{"compound": "TiZn2Ge", "space_group": "P4/mmm, #123", "method": "r²SCAN+SOC", "V/N [Å^3/atom]": 14.7}
{"compound": "Au2In", "space_group": "Cmc21, #36", "method": "PET-OMat-S (machine-learned potential)", "remark": "doubtful: it relaxed to a cell whose proportions differ from the given one's by over 8%", "V/N [Å^3/atom]": 20.8}
{"compound": "Ti2W3", "space_group": "R-3m", "system": "+3% biaxial strain in the (0001) plane", "method": "HSE06", "V/N [Å^3/atom]": 16.4}
{"compound": "Cu2CdSiSe4", "space_group": "I-42m, #121", "method": "HSE06", "V/N [Å^3/atom]": 22.7}
{"compound": "RuPdInGa", "space_group": "Pmmm", "method": "TPSS", "V/N [Å^3/atom]": 15.5}
{"compound": "BeCd4S4Se", "space_group": "R3m, #160", "method": "PBEsol", "V/N [Å^3/atom]": 23.2}
{"compound": "Ti3Ir2Pt", "space_group": "P4/mmm, #123", "system": "-2.4% equibiaxial strain in (001)", "method": "PET-OMAD-S (machine-learned potential)", "V/N [Å^3/atom]": 14.4}
{"compound": "1T-PdSe2", "system": "at 2 GPa", "method": "r²SCAN+D3(BJ)", "V/N [Å^3/atom]": 19.1, "lab value": "PdSe2 (Pbca) at ambient pressure: volume 21.20 Å³/atom (diffraction)"}
{"compound": "Zr2N", "space_group": "P42/mnm, #136", "method": "LAK", "V/N [Å^3/atom]": 16.7}
{"compound": "ordered Cd0.25Zn0.75S0.75Te0.25", "space_group": "P3m1, #156", "method": "Stillinger-Weber (force field)", "V/N [Å^3/atom]": 23.3}
{"compound": "CuAl3As2Te2", "space_group": "P-4m2, #115", "method": "LDA", "V/N [Å^3/atom]": 24.1}
{"compound": "AgIn5Te8", "space_group": "P-42m, #111", "method": "PBEsol", "V/N [Å^3/atom]": 34.2}
{"compound": "ZnInAsSe", "space_group": "R3m, #160", "system": "+1% equibiaxial strain in (0001)", "method": "HSE06", "V/N [Å^3/atom]": 26.4}
{"compound": "rhombohedral LaCoO3", "method": "MACE-MPA-0 (machine-learned potential)", "V/N [Å^3/atom]": 12.0, "lab value": "LaCoO3 (Pm-3m): volume 11.15 Å³/atom (diffraction)"}
{"compound": "La2ZnSi", "space_group": "Fm-3m, #225", "method": "optB88-vdW", "V/N [Å^3/atom]": 25.7}
{"compound": "B5N2P2As", "space_group": "I-4m2, #119", "system": "uniaxial strain ε = -3% along [001]", "method": "GFN1-xTB (tight binding)", "V/N [Å^3/atom]": 9.6}
{"compound": "NiSn2Pb2", "space_group": "Immm", "method": "LDA", "V/N [Å^3/atom]": 23.8}
{"compound": "Al6P5As", "space_group": "P-4m2, #115", "system": "uniaxial strain ε = +1.6% along [001]", "method": "PET-MAD-S 1.6 (machine-learned potential)", "V/N [Å^3/atom]": 21.0}
{"compound": "A15 V3Sn", "method": "HSE12", "V/N [Å^3/atom]": 14.7, "lab value": "volume 14.99 Å³/atom (diffraction)"}
{"compound": "SrMg3S4", "space_group": "P4/mmm, #123", "method": "r2SCAN", "V/N [Å^3/atom]": 20.5}
{"compound": "Re3Si", "space_group": "Pm-3n, #223", "method": "TM", "V/N [Å^3/atom]": 14.0}
{"compound": "Ba2CrTaSO5", "space_group": "I4mm, #107", "method": "r2SCAN", "remark": "not the ground state", "V/N [Å^3/atom]": 14.8}
{"compound": "Ba2CaMgZn2Se6", "space_group": "C2/m, #12", "method": "r2SCAN", "V/N [Å^3/atom]": 26.5}
{"compound": "HfAg2", "space_group": "P4/nmm, #129", "system": "at 7.5 GPa", "method": "TM", "V/N [Å^3/atom]": 17.5}